Calculated properties

We ran r²SCAN on the (210) surface of Mg15NiS16 [Im-3m] and found that its specific surface energy is 0.8 J/m^2.
When a Sc$_{6}$Co$_{16}$Si$_{7}$(111) slab [Fm$\bar{3}$m] is calculated with r²SCAN, the specific surface energy is 2.0 J/m^2.
When Hf$_{36}$GaSn$_{18}$P$_{17}$ [P$\bar{3}$m1] is calculated with r²SCAN, the mass density is 10.28 g/cm^3, the energy above the lowest-energy combination of other phases is 65 meV atom⁻¹, the energy of cohesion is 5.69 eV/atom and the DOS at E$_{F}$ is 0.66 per eV per atom.
When BeAl$_{2}$SiN$_{4}$ [Pc] is calculated with HSE06+D3, the computed band gap E$_{g}$ is 6.4 eV.
When RbAg$_{2}$SbS$_{4}$ [P3$_{2}$21] is calculated with r²SCAN, the incompressibility is 35 GPa.
When CuGeAsTe [Pca21] is calculated with HSE06, the computed min. direct gap is 0.35 eV and the bandgap calculated with spin–orbit coupling (SOC) is 0.21 eV.
We ran r²SCAN on wurtzite-derived beryllium silicon nitride and found that its ε$_{STH}$ − ε$_{VBM}$ is 1.29 eV and its self-trapping energy E$_{ST}$ of a hole is 0.15 eV.
When Ac2O3 [P-3m1] is calculated with HSE06, the computed min. direct gap is 5.21 eV and the bandgap calculated with spin–orbit coupling (SOC) is 4.80 eV.
We ran HSE06 on KGdS$_{2}$ [R$\bar{3}$m] and found that its computed min. direct gap is 3.30 eV and its bandgap calculated with spin–orbit coupling (SOC) is 3.25 eV. Measurements on KGdS2 (R-3m) find an optical gap of 3.76 eV (at room temperature, from photoluminescence excitation spectra, on an Eu-doped single crystal) and a band gap of 3.76 eV (doped, band edge in photoluminescence excitation).
We ran r²SCAN on Nd$_{2}$MnGaO$_{6}$ [P2$_{1}$/c] and found that its first-step weight loss due to O$_{2}$ release is 4.7 %.
When TiRh$_{7}$ [Fm$\bar{3}$m] is calculated with r²SCAN, the net spin moment is 0.0 μ_B/atom.
When bixbyite-type Ta$_{2}$N$_{3}$ is calculated with r²SCAN (remark: the magnetic order is undecided), the net spin moment is 0.1 μ_B/atom.